Computed values

Calculations on elpasolite Rb<sub>2</sub>NaCrF<sub>6</sub> with r²SCAN yield a largest spin moment on one atom of 2.855 μB.
With GGA-PBE, we obtain for MnBr<sub>2</sub> (space group C2/m, #12) (sheared by +4.5% between the [010] and [001] axes) a largest spin moment on one atom of 4.287 μB. In experiments on unstrained MnBr2 (CdI2 type, P-3m1), the ordered moment is 5 μB (for Mn).
Calculations on AgCrZrS4 (space group P2/m) with GGA-PBEsol yield a largest spin moment on one atom of 2.812 μB.
With r²SCAN, we obtain for Rb<sub>2</sub>CoSe<sub>2</sub>O<sub>6</sub> (space group C2/m, #12) a largest spin moment on one atom of 2.710 μB.
With PBE+U, we obtain for Hf<sub>2</sub>TiVO<sub>8</sub> (space group Cm, #8) a largest spin moment on one atom of 1.060 μB.
With DFT-LDA, we obtain for NiO (space group R-3m, #166) (+1.5% strain applied along the [11-20] axis) a largest spin moment on one atom of 1.182 μB. In the lab, unstrained NiO (rhombohedral, R-3m) shows an ordered moment of 2 μB (for Ni, neutron diffraction).
With LDA+U, we obtain for Cd<sub>2</sub>MnS<sub>3</sub> (space group Imm2, #44) (+2.25% strain applied along the [010] axis) a largest spin moment on one atom of 4.451 μB.
With GGA-PBEsol, we obtain for CsCrP<sub>2</sub>Se<sub>7</sub> (space group C2, #5) (+1% strain along the [100] axis, no transverse cell relaxation) a largest spin moment on one atom of 3.287 μB.
Calculations on Ag<sub>6</sub>Ni<sub>6</sub>MnO<sub>14</sub> (space group R-3, #148) with r²SCAN yield a largest spin moment on one atom of 3.070 μB.
Calculations on Ni2ZrO4 (space group C2/c) with PBE+U yield a largest spin moment on one atom of 1.810 μB.
Calculations on τ-boride Ta<sub>2</sub>Ni<sub>21</sub>B<sub>6</sub> with GGA-PBE yield a largest spin moment on one atom of 0.000 μB.
With r²SCAN, we obtain for Rb<sub>3</sub>Mn<sub>2</sub>VO<sub>8</sub> (space group P-3m1, #164) a largest spin moment on one atom of 2.560 μB.
Calculations on GaFeO<sub>3</sub> (space group R-3, #148) with revTPSS yield a largest spin moment on one atom of 3.955 μB. In the lab, GaFeO3 (Pna21) shows an ordered moment of 3.9 μB (for Fe, Fe1 site).
With r²SCAN, we obtain for FeBi<sub>6</sub>Ti<sub>4</sub>O<sub>18</sub> (space group Fmm2, #42) a largest spin moment on one atom of 3.680 μB.
With PBE+U, we obtain for KLi7Mn2O6 (space group C2/m) a largest spin moment on one atom of 4.450 μB.
With LDA+U, we obtain for BaSrMn2O6 (space group P-6m2) (+1.2% uniaxial strain along [1-100]) (remark: not the ground state) a largest spin moment on one atom of 3.000 μB.
Calculations on RbSrVO<sub>3</sub> (space group Cmce, #64) with r²SCAN yield a largest spin moment on one atom of 1.710 μB.
With r²SCAN, we obtain for LiCoF<sub>4</sub> (space group P2<sub>1</sub>/c, #14) (-1% strain applied along the [100] axis) (remark: not the ground state) a largest spin moment on one atom of 3.053 μB, an energy relative to the unstrained cell of 0.197 meV/atom and a uniaxial stress, positive in tension of -0.650 GPa. Measurements on unstrained LiCoF4 (P21/c) find an ordered moment of 3.62 μB (for Co, 2 K, neutron powder diffraction).
Calculations on Mn<sub>4</sub>CdO<sub>8</sub> (space group C2/m, #12) with revPBE yield a largest spin moment on one atom of 3.780 μB.
With HSE, we obtain for Ba<sub>2</sub>SbVO<sub>6</sub> (space group P4/mmm, #123) (ferromagnetic order) a largest spin moment on one atom of 1.671 μB.
Calculations on Y12Cr6In (space group R-3) with GGA-PBE yield a largest spin moment on one atom of 2.550 μB.
With PBE+U, we obtain for AgCuVO<sub>3</sub> (space group Pnna, #52) a largest spin moment on one atom of 1.260 μB.
Calculations on CsCr<sub>4</sub>O<sub>8</sub> (space group I4/m, #87) with PBE+U yield a largest spin moment on one atom of 2.590 μB.
Calculations on LiNiFeF<sub>6</sub> (space group P321, #150) with PBE+U yield a largest spin moment on one atom of 4.420 μB.
With GGA-PBE, we obtain for BaNiAs (space group P2<sub>1</sub>3, #198) a largest spin moment on one atom of 0.000 μB.
With GGA-PBE, we obtain for VO2 (space group Pnma) a largest spin moment on one atom of 1.049 μB and an energy relative to the C2/m structure of -6.40 meV/atom.
Calculations on Cu2MnSnS4 (space group I-4) with RPBE yield a largest spin moment on one atom of 4.348 μB. As measured, Cu2MnSnS4 (I-42m) has an ordered moment of 4.28 μB (for Mn, at 2 K, by neutron diffraction, on a single crystal).
Calculations on Na<sub>3</sub>Mn<sub>2</sub>F<sub>7</sub> (space group I4/mmm, #139) with r²SCAN yield a largest spin moment on one atom of 4.570 μB.
With GGA-PBE, we obtain for Cr<sub>2</sub>CN (space group R-3m, #166) (spins antiparallel between neighbouring (0001) planes) a largest spin moment on one atom of 2.019 μB and an energy relative to the ferromagnetic start of -16.42 meV per Cr atom.
With r²SCAN, we obtain for Li<sub>2</sub>Co<sub>3</sub>SbO<sub>8</sub> (space group R-3m, #166) a largest spin moment on one atom of 0.000 μB.
Calculations on Mn<sub>2</sub>STe (space group Cm, #8) with r2SCAN+rVV10 yield a largest spin moment on one atom of 4.498 μB.
With GGA-PBE, we obtain for Pd3NiCu2B (space group Fd-3m) a largest spin moment on one atom of 0.000 μB.